Task: estimate the OFR2 result for the strontium gold phosphide SrAuP (P6̄m2).
Answer: average DOS within approximately ±0.4 eV of the Fermi level 0.233 states/eV per atom

Task: estimate the DFT-r2SCAN result for a neutral As vacancy in Y4GaAsS2 (P2/m) (32-atom cell).
Answer: average DOS within approximately ±0.4 eV of the Fermi level 0.332 states/eV per atom

Task: estimate the DFT-PBEsol result for the (110) facet of intermetallic Rh₅Cu (C2/m) (6.8 Å film).
Answer: calculated E_gap 0.00 eV

Q: What does DFT-PBEsol give for the palladium platinum fluoride PdPtF₈ (Imm2) (remark: doubtful: the cell and its end members may not have kept one structure)?
A: The E_mix (ref. PdF₄ and PtF₄, both I41md) is -10.24 meV per atom.

Q: What does r2SCAN+D4 give for Se substituting for F in Cs2RbGaF6 (Fm-3m) (1 in 18)?
A: The total spin magnetic moment of the cell is 1 μB and the largest atomic spin magnetic moment is 0.608 μB.

Task: estimate the DFT-PBEsol result for A15 AlV₃.
Answer: a-axis lattice constant 4.752 Å
When AlV3 (Pm-3n) is measured, a = 4.83 Å (X-ray powder diffraction).

Task: estimate the DFT-PBEsol result for the (010) facet of CoPS (P2₁/c) (5.3 Å film).
Answer: surface energy σ 1.62 J/m²

Task: estimate the DFT-HSE06 result for ScZrRuCo (F-43m).
Answer: calculated E_gap 0.00 eV

Q: What does DFT-HSE06 give for the (112̄0) facet of intermetallic PdNiCu₂ (R3̄m) (7.8 Å film)?
A: The average DOS within approximately ±0.2 eV of the Fermi level is 0.228 states/eV per atom, the spin polarization ratio near the Fermi energy is 9.25 % and the largest atomic spin magnetic moment is 0.961 μB.

Q: What does r2SCAN+D3(BJ) give for the (100) surface of MgBeSn2As4 (I-4) (14.4 Å film)?
A: The electron affinity (EA) is 3.70 eV.

Task: estimate the DFT-PBEsol result for the (0001) facet of intermetallic Pt₃Zn₂ (R3̄m) (10.6 Å film).
Answer: electron work function 5.25 eV

Q: What does WC give for MgCu4Sn (F-43m)?
A: The average DOS within approximately ±0.4 eV of the Fermi level is 0.211 states/eV per atom.

Q: What does DFT-r2SCAN give for Mn substituting for V in VPt4 (C2/m) (1 in 6) (remark: doubtful)?
A: The a-axis lattice constant is 8.744 Å, the b-axis length is 3.900 Å, the c is 6.181 Å, the average bond length at the dopant site (12 nearest neighbors) is 2.773 Å and the per-atom volume change ΔV/V0 is 0.961 %.

Task: estimate the DFT-r2SCAN result for the (112̄0) facet of magnesium lead tin sulfide MgPb₃SnS₅ (R3m) (8.1 Å film) (remark: doubtful: the cells may differ in a second way, such as a distortion that only some of them made, so their differences needn't come from the stated change).
Answer: calculated minimum direct energy gap 1.794 eV

Task: estimate the r2SCAN+D3(BJ) result for an isolated sheet of ordered Zr₀.₇₅Ti₀.₂₅Te₂ (R3̄m) (2 layers).
Answer: cleavage energy Ecl 0.35 J/m²

Q: What does TASK give for a Ca-for-La substitution in La₂MgGeO₆ (R3̄) (1 in 8)?
A: The total spin magnetic moment of the cell is 0.990 μB and the largest atomic spin magnetic moment is 0.047 μB.